[HSE06@PBE] Zn₂CdO₃ [#119]: calculated smallest valence-to-conduction band gap at the same k-point = 1.731 eV
[HSE06@PBE] CaCP₂ [#166]: calculated smallest valence-to-conduction band gap at the same k-point = 1.565 eV
[DFT (PBE)] Föppl-structure LiO: calculated smallest valence-to-conduction band gap at the same k-point = 2.248 eV; vs observed: optical gap = 3.0 eV (powder, 295 K, UV/Vis diffuse reflectance)
[DFT (PBE)] InSc₂N₃ [#139], +1.2% uniaxial strain along [001]: calculated smallest valence-to-conduction band gap at the same k-point = 0.547 eV
[DFT (PBEsol)] AlB₃N₄ [#215]: calculated smallest valence-to-conduction band gap at the same k-point = 3.474 eV
[HSE06@PBE] rutile ZnF₂: calculated smallest valence-to-conduction band gap at the same k-point = 6.100 eV; vs observed: band gap = 7.0 eV
[PBE0@PBE] wurtzite BP [#186]: calculated smallest valence-to-conduction band gap at the same k-point = 4.264 eV; vs observed: BP (F-43m): smallest direct gap = 4.25 eV (film, photo- and electroreflectance)
[HSE06@PBE] 4H-ZnS: calculated smallest valence-to-conduction band gap at the same k-point = 3.450 eV; vs observed: band gap = 3.85 eV (4H)
[r2SCAN+D3(BJ)] GeC [#166], +2% uniaxial strain along [1-100]: calculated smallest valence-to-conduction band gap at the same k-point = 1.637 eV
[GW (G₀W₀@PBE)] Nowotny–Juza ZnLiP, -2.25% uniaxial strain along [111]: calculated smallest valence-to-conduction band gap at the same k-point = 2.364 eV
[r2SCANh] 2H-AlP: calculated smallest valence-to-conduction band gap at the same k-point = 3.452 eV; vs observed: AlP (F-43m): smallest direct gap = 3.62 eV
[DFT (r2SCAN)] AlScYN₃ [#156], -1% biaxial strain in the (0001) plane: calculated smallest valence-to-conduction band gap at the same k-point = 1.922 eV